We ran DFT-r2SCAN on V2O5 [Pbam] and found that its field gradient Vzz (V) is 5.67 ×10²¹ V/m², its field gradient's asymmetry (V) is 0.50, its quadrupole coupling size (V) is 7.13 MHz and its highest NQR line (V) is 1.49 MHz. In the lab, V2O5 (Pmmn) shows a field gradient asymmetry of 0.04 (for V, by nuclear magnetic resonance, on a single crystal) and a quadrupole coupling of 0.805 MHz (for V, for ⁵¹V, by nuclear magnetic resonance, on a single crystal).